First-principles data

- hexagonal WO3 [P6/mmm], +1% uniaxial strain along [11-20], other dimensions held: HSE06@PBE theoretical band gap 2.16 eV [experimental value: WO3 (hexagonal, P6/mmm): band gap = 2.74 eV (nanostructure, UV-vis diffuse reflectance)]
- YAl2InN4 [P2/m]: DFT-HSE06 theoretical band gap 2.63 eV
- InGa2As3 [Imm2], at 1 GPa: HSE06@PBE theoretical band gap 0.91 eV
- CuBiO2 [Immm], -0.75% biaxial strain in the (010) plane: DFT-r2SCAN theoretical band gap 0.86 eV
- orthorhombic SiSe2: GW (G₀W₀@PBEsol) theoretical band gap 2.78 eV [experimental value: SiSe2 (phase not stated): band gap = 2.4 eV]
- ZrSi2 [Fm-3m]: r2SCAN+rVV10 theoretical band gap 0.00 eV [experimental value: ZrSi2 (Cmcm): band gap = 0 eV (metallic, no gap)]
- ordered In0.5Ga0.25Al0.25N [P3m1], +1% biaxial strain in the (0001) plane, other dimensions held: HSE06@PBE theoretical band gap 1.48 eV
- ordered In0.5Ga1.5O3 [R3], on the lattice of InAl3O6: optB88-vdW theoretical band gap 2.75 eV [experimental value: In0.5Ga1.5O3 (alloy, monoclinic beta-Ga2O3 type (dominant), C2/m): band gap = 4.55 eV (film)]
- HfSTe, atomically thin sheet, +0.75% biaxial strain in its plane: DFT-PBE theoretical band gap 0.25 eV
- wurtzite ZnO: HSE03 theoretical band gap 2.25 eV [experimental value: band gap = 3.44 eV]
- Mn6IrFeN2 [Fm-3m], +2.4% biaxial strain in the (001) plane, other dimensions held: DFT-PBE (remark: doubtful) theoretical band gap 0.00 eV
- ordered Sc0.5Al0.5N [R-3m]: HSEsol theoretical band gap 1.83 eV